DFT results

r2SCAN+rVV10 run on Sc4SeS3 (R-3m) finished: calculated band gap Eg = 0.00 eV
hybrid DFT (HSE06) run on chalcopyrite LiAlTe2 finished: calculated band gap Eg = 3.13 eV
DFT (r2SCAN) run on Na2W2O7 (Cmc21) finished: calculated band gap Eg = 2.65 eV
hybrid DFT (HSE06) run on K2CuVS4 (Fddd) finished: calculated band gap Eg = 2.30 eV
DFT (r2SCAN) run on Mg6RuO8 (Fm-3m) finished: calculated band gap Eg = 0.41 eV
DFT (r2SCAN) run on K2HgGeSe4 (I-42m) finished: calculated band gap Eg = 1.84 eV
DFT (r2SCAN) run on LiSi2O4(OH) (C2/m) finished: calculated band gap Eg = 5.16 eV
hybrid DFT (HSE06) run on Ca2(O2)F2 (C2/m) finished: calculated band gap Eg = 5.85 eV
hybrid DFT (HSE06) run on La2SnSe (R-3m) finished: calculated band gap Eg = 0.00 eV
r2SCAN+rVV10 run on NdSb3Te6 (P21/m) (remark: 4f levels left out) finished: calculated band gap Eg = 0.52 eV
hybrid DFT (HSE06) run on NiSO4 (Cmcm) finished: calculated band gap Eg = 4.98 eV
hybrid DFT (HSE06) run on BaAg2S2 (P-3m1) finished: calculated band gap Eg = 2.00 eV
DFT (r2SCAN) run on PuMo2Si2C (P4/mmm) finished: calculated band gap Eg = 0.00 eV
hybrid DFT (HSE06) run on melilite-type Ca2BeSi2O7 finished: calculated band gap Eg = 6.89 eV
hybrid DFT (HSE06) run on alpha-GeS finished: calculated band gap Eg = 1.69 eV; vs observed: band gap 1.69 eV (orthorhombic layered alpha-GeS, 0 K, optical absorption)
DFT (r2SCAN) run on Sc3CO2 (Immm) finished: calculated band gap Eg = 0.00 eV
evGW0 run on ferroelectric LiTaO3 (R3c) finished: calculated band gap Eg = 6.18 eV; vs observed: band gap 4.8 eV
DFT (r2SCAN) run on Li8Ti4O11 (P1) finished: calculated band gap Eg = 0.60 eV
hybrid DFT (HSE06) run on InGeSe3 (R-3) finished: calculated band gap Eg = 1.41 eV
r2SCAN+U run on CaLaFeMoO6 (Pc) finished: calculated band gap Eg = 0.97 eV
DFT (r2SCAN) run on Sc6AsTe2 (P-62m), spin-restricted finished: calculated band gap Eg = 0.00 eV
hybrid DFT (HSE06) run on zinc-blende GeSi finished: calculated band gap Eg = 1.08 eV; vs observed: Si0.5Ge0.5 (alloy, amorphous): optical gap 1.45 eV (film, hydrogenated a-Si,Ge:H, about 50 at.% Ge, glow discharge, Tauc plot)
hybrid DFT (HSE06) run on Sr9Cu2Cd4O14 (C2/m) finished: calculated band gap Eg = 2.87 eV
hybrid DFT (HSE06) run on NaNbS6 (Cc) finished: calculated band gap Eg = 2.47 eV